Computed values

Q: What does Tersoff (force field) give for SiGe (space group P3m1) (at 2 GPa)?
A: The mean atomic volume is 20.8 Å³ per atom.

Q: What does DFT (PBE) give for cubic HgTe (space group F-43m) (external pressure of 1 GPa)?
A: The mean atomic volume is 35.7 Å³ per atom.
Experiment gives HgTe (F-43m) at ambient pressure a volume of 34.01 Å³/atom (diffraction).

Task: estimate the DFT (PBEsol) result for MoNiCuAl (space group Pmmm) (biaxial ε_∥ = +0.5%, (001) plane).
Answer: mean atomic volume 12.9 Å³ per atom

Task: estimate the DFT-LDA result for Hf6C5N (space group C2/m).
Answer: mean atomic volume 11.8 Å³ per atom

Q: What does PET-OMat-S+D3(BJ) (machine-learned potential) give for HfPtS4 (space group P2/m) (biaxial ε_∥ = +2.4%, (100) plane)?
A: The mean atomic volume is 20.3 Å³ per atom.

Task: estimate the DFT (PBEsol) result for CaVAsO6 (space group Cm).
Answer: mean atomic volume 14.5 Å³ per atom

Q: What does rigid-ion Morse (force field) give for Al2Zr2O7 (space group C2/m) (external pressure of 12 GPa)?
A: The mean atomic volume is 11.2 Å³ per atom.

Q: What does PET-MAD-S 1.6 (machine-learned potential) give for delta′-NbN (space group P6_3/mmc)?
A: The mean atomic volume is 10.7 Å³ per atom.
As measured, NbN (P63/mmc) has a volume of 10.55 Å³/atom (diffraction).

Task: estimate the SevenNet-0 (machine-learned potential) result for In5PAs2Sb2 (space group R3m) (external pressure of 1 GPa).
Answer: mean atomic volume 30.9 Å³ per atom

Q: What does PBE+D3(BJ) give for Sn2S3Se (space group P3m1)?
A: The mean atomic volume is 23.3 Å³ per atom.

Task: estimate the DFT-LDA result for hexagonal InGaO3 (biaxial ε_∥ = -4.5%, (11-20) plane).
Answer: mean atomic volume 10.8 Å³ per atom
Measurements on unstrained InGaO3 (P63/mmc) find a volume of 11.42 Å³/atom (diffraction).

Task: estimate the PET-MAD-S 1.6 (machine-learned potential) result for SnPbCd2Zn4Te8 (space group Pm) (biaxial ε_∥ = +2.4%, (010) plane).
Answer: mean atomic volume 33.8 Å³ per atom